Task: estimate the PBEsol+DMFT at 600 K, paramagnetic result for Ra2CoMoO6 (Fm-3m).
Answer: largest equal-time local moment along one axis in DMFT 2.90 Bohr magnetons, largest long-lived local moment along one axis in paramagnetic DMFT 2.9 Bohr magnetons and paramagnetic DFT+DMFT gap 1.9 eV

In experiments on H5ClO2 (P21/c), the volume is 9.90 Å³/atom (diffraction).
Q: What does optB86b-vdW give for (H₃O)Cl·H₂O (#8) (no spin)?
A: The atomic volume is 10 Å3/atom.

In the lab, Li2SiO3 (Cmc21) shows a density of 2.52 g/cm³.
Task: estimate the DFT-HSE06 result for Li2SiO3 (C2/m).
Answer: computed smallest direct band-gap energy E_g,dir 9.26 eV, density ρ 3.34 g cm⁻³ and energy relative to competing phases 79 meV/atom

Task: estimate the a learned potential, on a structure that the potential relaxed and DFT didn't result for TlPdSb2O8 (P-1).
Answer: equilibrium volume V_0 from ML force field relaxation only (no DFT relaxation) 11.76 Å3/atom, MLIP formation energy (MLIP-relaxed structure, no DFT relaxation) -1.170 eV per atom and energy relative to competing phases from a machine-learning potential, on a geometry optimized with the potential but not with DFT 34 meV/atom

Task: estimate the DFT-r2SCAN result for EuO₂H₂I (#11) (remark: the magnetic order is undecided).
Answer: net magnetization 1.0 μB/atom

Q: What does DFT-r2SCAN give for AgTaB₂O₆ (#148)?
A: The net magnetization is 0.0 μB/atom.

Task: estimate the DFT-PBE result for AuIrHf (#216).
Answer: density ρ 15.05 g cm⁻³, energy relative to competing phases 386 meV/atom, cohesive energy of the solid 5.91 eV per atom and D(E_F) 0.36 per eV per atom

Task: estimate the a search for the first decomposition (r2SCAN), in part estimated by learned potentials result for Co₂PO₄ (#122).
Answer: mass loss as O₂ in the first decomposition step 3.8 %

Q: What does DFT-r2SCAN give for TaNiS₂ (#62) (no spin)?
A: The rigidity modulus is 65.9 GPa and the Young's modulus of elasticity is 166 GPa.

Q: What does DFT-HSE06 give for AlMn₂RbO₆ (#12)?
A: The computed smallest direct band-gap energy E_g,dir is 4.21 eV.

Q: What does DFT-r2SCAN give for AgLuSb₂ (#129)?
A: The density ρ is 9.16 g cm⁻³, the energy relative to competing phases is 36 meV/atom, the cohesive energy of the solid is 3.64 eV per atom and the D(E_F) is 0.26 per eV per atom.

Task: estimate the DFT-PBE result for Sc₃GeB (#221).
Answer: computed energy gap 0.0 eV

Task: estimate the DFT-r2SCAN result for HgLaF₅ (#187).
Answer: computed energy gap 2.6 eV

Q: What does r2SCAN+rVV10 give for SnFr₃Br₅ (#193)?
A: The net magnetization is 0.0 μB/atom.

Task: estimate the DFT-HSE06 result for Na₂KBO₃ (#59).
Answer: computed smallest direct band-gap energy E_g,dir 4.99 eV

Task: estimate the r2SCAN+D4 result for SbSF (#9).
Answer: density ρ 4.55 g cm⁻³

Task: estimate the PBE0 result for TlK₂Cl₃ (#65).
Answer: computed energy gap 5.3 eV

Q: What does DFT-PBE give for Zn₂Eu₂As₃ (#12)?
A: The highest magnetic moment on any atom is 6.76 Bohr magnetons, the magnetic polarization J is 1.00 T, the Fermi-level spin polarization magnitude is 58 % and the energy advantage of parallel spin alignment over the best alternative arrangement is 5 meV per magnetic atom.

Q: What does DFT-PBEsol give for PdPbF₆ (#148)?
A: The net magnetization is 0.0 μB/atom.

Q: What does r2SCAN linear response, Monte Carlo give for NiK₂I₂Br₂ (#139)?
A: The AFM transition temperature T_N from linear-response J_ij is 231 K.

In the lab, MoC (phase not stated) shows a density of 9.15 g/cm³ (298 K).
Q: What does DFT-r2SCAN give for γ'-MoC?
A: The density ρ is 8.57 g cm⁻³, the energy relative to competing phases is 231 meV/atom, the cohesive energy of the solid is 6.55 eV per atom and the D(E_F) is 0.67 per eV per atom.

Q: What does a study of an altermagnet's splitting in HSE06 (with r2SCAN's k-mesh correction) give for CoLiF₄ (#9) (remark: from a coarse k-mesh)?
A: The HSE06-calculated average altermagnetic (AM) splitting of opposite-spin bands is 0.081 eV.

Q: What does r2SCAN+D3 give for H₆O₁₀CaS₂ (#2)?
A: The atomic volume is 11 Å3/atom.

Task: estimate the r2SCAN+rVV10 result for AcSrAsTe (#129).
Answer: density ρ 6.17 g cm⁻³, energy relative to competing phases 32 meV/atom and cohesive energy of the solid 4.71 eV per atom

Task: estimate the DFT-PBE result for HoIr2Si2 (I4/mmm) (remark: 4f moments left out).
Answer: net magnetization 0.0 μB/atom

Task: estimate the r2SCAN+rVV10 result for VZr₂I₆ (#166).
Answer: net magnetization 0.0 μB/atom

Q: What does r2SCAN+U give for CrAgF₃ (#15)?
A: The atomic volume is 13 Å3/atom.

Task: estimate the DFT-r2SCAN result for RuV₂B₂ (#65).
Answer: atomic volume 10 Å3/atom

Task: estimate the DFT-r2SCAN result for KCsTeI₄ (#2).
Answer: net magnetization 0.0 μB/atom

Task: estimate the DFT-r2SCAN result for Li₇N₂Cl (#160).
Answer: density ρ 1.64 g cm⁻³, energy relative to competing phases 53 meV/atom and cohesive energy of the solid 2.92 eV per atom

Q: What does DFT-r2SCAN give for Au₂USi₂ (#139)?
A: The atomic volume is 19 Å3/atom.

Task: estimate the DD-r2SCANH with spin-orbit coupling result for Hf₂TeO₆ (#14).
Answer: computed energy gap 5.0 eV